DFT results

1. CuS2O5 (space group C2/c): r²SCAN+rVV10 nearest neighbours (S–O) 1.49 Å, nearest neighbours (Cu–O) 1.93 Å
2. BaCu6Te6Se (space group P2): r2SCAN elastic constant (C46) -1.2 GPa
3. NaCrVO5 (space group C2/c): r²SCAN+U nearest neighbours (V–O) 1.71 Å, nearest neighbours (Cr–O) 1.80 Å, nearest neighbours (Na–O) 2.38 Å
4. NaInTeS (space group Cc): r²SCAN+rVV10 electron density of states mass 0.25 m_e, effective density of conduction states at 300 K 3.2e+18 per cm³, distance to the next conduction band 0.75 eV, hole mass 0.86 m_e, hole density of states mass 1.0 m_e, effective density of valence states at 300 K 2.6e+19 per cm³
5. Zr4IrPt (space group P4/mcc): r2SCAN plasma frequency 2.52 eV, rms Fermi velocity 2.17 ×10⁵ m/s, resistivity times mean free path 18.5 ×10⁻¹⁶ Ω m², lowest plasma frequency 2.44 eV, highest plasma frequency 2.68 eV, resistivity times mean free path along best axis 17.8 ×10⁻¹⁶ Ω m²
6. strontium lanthanum silver sulfide SrLaAgS3 (space group Pnma): r²SCAN+rVV10 hole mass (along b) 0.50 m_e, hole mass (along a) 6.4 m_e, hole mass (along c) 7.0 m_e
7. Cu-Au-Bi compound CuAuBi (space group P-3m1): r²SCAN+rVV10 colour CIELAB (L*) 88, colour CIELAB (a*) 2, colour CIELAB (b*) 4, colour CIELAB (C*) 5
8. Ca3BiP (space group Pmmn): r²SCAN+rVV10 field gradient Vzz (Bi) -23.3 ×10²¹ V/m², field gradient's asymmetry (Bi) 0.01, quadrupole coupling size (Bi) 238 MHz, highest NQR line (Bi) 39.7 MHz, field gradient Vzz (P) 1.25 ×10²¹ V/m², field gradient's asymmetry (P) 0.69
9. Ce2ZrS5 (space group Pnma): r2SCAN gap slope with pressure -27.5 meV/GPa, computed gap slope with log volume 2.02 eV, computed least direct gap slope with log volume 2.02 eV, log moment slope with log volume 0.12, hydrostatic bulk modulus 73.6 GPa
10. Hf-Cu-Zn compound HfCu6Zn5 (space group Cmmm): r2SCAN states at the Fermi level per eV per atom of its element (Hf 5d) 0.89, states at the Fermi level per eV per atom of its element (Cu 3d) 0.065, states at the Fermi level per eV per atom of its element (Zn 3d) 0.007
11. radium lanthanum tantalum oxide Ra2LaTaO6 (space group C2/m): HSE06 computed least direct gap 5.04 eV, computed band gap with spin-orbit coupling 4.98 eV, computed least direct gap with spin-orbit coupling 5.04 eV
12. KNdP4O12 (space group C2/c): r2SCAN distance to the next valence band 0.04 eV
13. V-Co-Ni compound VCo2Ni8 (space group C2/m): r2SCAN mean Bader charge (V) 1.16 e, mean Bader charge (Co) 0.18 e, mean Bader charge (Ni) -0.19 e
14. Sr(PF6)F (space group P-1): r2SCAN electron mass (at 36° from b) 0.55 m_e, electron mass (at 36° from the normal to the ab plane) 0.63 m_e, electron mass (at 6° from the normal to the bc plane) 0.69 m_e
15. Ca-Pt-In-Al compound Ca2Pt5InAl2 (space group P4/mbm): r2SCAN plasma frequency 4.97 eV, rms Fermi velocity 7.24 ×10⁵ m/s, resistivity times mean free path 15.5 ×10⁻¹⁶ Ω m², lowest plasma frequency 4.04 eV, highest plasma frequency 6.45 eV, resistivity times mean free path along best axis 10.5 ×10⁻¹⁶ Ω m²
16. lithium manganese oxide Li6Mn5O10 (space group Cm): r²SCAN+U nearest neighbours (Li–O) 1.85 Å, nearest neighbours (Mn–O) 1.89 Å
17. LaAs2P3 (space group P21/m): r2SCAN colour CIELAB (L*) 71, colour CIELAB (a*) 1, colour CIELAB (b*) 0.00, colour CIELAB (C*) 1
18. Ba-Al-Bi compound BaAlBi2 (space group Cmcm): r²SCAN+rVV10 resistivity times mean free path along worst axis 138 ×10⁻¹⁶ Ω m²
19. Zr2Cu2P3 (space group C2/m): r2SCAN electrons per atom (filled shells, Zr 4d) 3.1, band centre from the Fermi level (filled shells, Zr 4d) -3.29 eV, electrons per atom (filled shells, Cu 3d) 9.7, band centre from the Fermi level (filled shells, Cu 3d) -4.02 eV, electrons per atom (filled shells, P 3p) 4.0, band centre from the Fermi level (filled shells, P 3p) -4.21 eV
20. BiF5 (space group C2/c): r²SCAN+rVV10 volume 14.9 Å³/atom; vs experimental value: BiF5 (I4/m): volume = 15.26 Å³/atom (diffraction)
21. MnBC5O5Cl2 (space group Fdd2): r²SCAN+U+rVV10 hole mass (along c) 34 m_e
22. gasparite-(La) (LaAsO4): r²SCAN + spin-orbit coupling valence spin splitting 0.00 meV, valence spin splitting coefficient α 0.00 eV Å, conduction spin splitting 0.00 meV, conduction spin splitting coefficient α 0.00 eV Å
23. bismuth gold fluoride Bi2Au5F21 (space group P-1): r²SCAN shifted to the HSE06 gap refractive index at long wavelengths 1.77, electronic permittivity 3.12, refractive index at 589 nm 1.81, birefringence at long wavelengths 0.091, birefringence at 589 nm 0.101, Abbe number 24
24. calcium silver neptunium sulfide CaAg2NpS4 (space group I-4m2): r2SCAN energy of formation -1.35 eV/atom